Calculations on GaGeS (R-3m, rhombohedral) with ωB97X yield a computed minimum direct energy gap of 5.496 eV.
With PBEsol, we obtain for InKO2 (R-3m, rhombohedral) a V/N of 14.4 Å³/atom.
With LDA (VWN), we obtain for BaFeAsO6 (P312) (on the lattice of BaRuAsO6) a magnetization M of 0.33 μB per atom.
With r2SCAN, we obtain for ilmenite-type ZnTiO3 (R-3) (+2.4% biaxial strain in the (0001) plane) a lowest ω_opt(Γ) (< 0 if imaginary) of 128.5 1/cm, an orientationally averaged electronic relative permittivity εr,∞ of 5.386, a directionally averaged long-wavelength refractive index of 2.321 and an optical birefringence (extraordinary minus ordinary) of -0.273.
Calculations on Sn6SiO8 (F-43m, cubic) with r²SCAN+rVV10 yield a V/N of 18.1 Å³/atom. In the lab, Sn6SiO8 (P63mc) shows a volume of 18.77 Å³/atom (diffraction).
Calculations on Hf2H4Se3S (Cm, monoclinic) with SevenNet-0+D3(BJ) (machine-learned potential) (remark: doubtful: it relaxed to a cell whose proportions differ from the given one's by over 8%) yield a bulk modulus K of 29 GPa.
With rev-vdW-DF2, we obtain for tellurium disulfide (P-3m1, trigonal) (-3% biaxial strain in the (0001) plane) a V/N of 23.6 Å³/atom.
Calculations on yttrium orthoscandate (R3c, rhombohedral) with HSE06+BSE yield a lowest direct exciton binding energy of 0.779 eV, a lowest optically allowed excitonic transition energy of 5.617 eV and a refractive index n at 589 nm with electron-hole interaction of 2.125.
With r2SCAN, we obtain for Hf2SrBa3Se4S4 (P1, triclinic) a low-frequency dielectric constant of 10.3.
Calculations on SrRaF2 (R-3m, rhombohedral) with LDA yield an electronic density of states near the Fermi level (within about 0.2 eV) of 0.302 states/eV per atom and an average Fermi velocity of 2.867 10⁵ m/s.
Calculations on Sr2Se3 (I41md, tetragonal) (on the lattice of Ba2Se3) with HISS+SOC yield a computed minimum direct energy gap of 1.877 eV.
Calculations on Cd3BeS2Se2 (R3m, rhombohedral) with GW (G₀W₀@r²SCAN) yield a computed energy band gap of 1.95 eV.
With LDA, we obtain for In2GaP3 (I-4m2) (-0.75% biaxial strain in the (001) plane) an elastic strain energy of 0.982 meV/atom and an avg. in-plane stress (+ = tension) of -0.820 GPa.
With HSE06, we obtain for GeFBr (Pmn21, orthorhombic) a computed energy band gap of 3.78 eV.
With r2SCAN, we obtain for 1T-TaSe2 (P-3m1) an electronic density of states near the Fermi level (within about 0.4 eV) of 0.473 states/eV per atom.
With vdW-DF-cx, we obtain for CuAgLa2Si2 (P-6m2, hexagonal) an electronic density of states near the Fermi level (within about 0.2 eV) of 0.395 states/eV per atom.